crystal & space group & theory & net moment [μB/atom] & experiment \\
\hline
rhombohedral CrCl$_{3}$ & - & DFT-r2SCAN & 0.00 & saturation moment per atom 0.72 μB (in a saturating field, magnetometry) \\
monoclinic Mg$_{5}$Cu$_{2}$O$_{7}$ & C2/m & HSE03 & 0.14 & - \\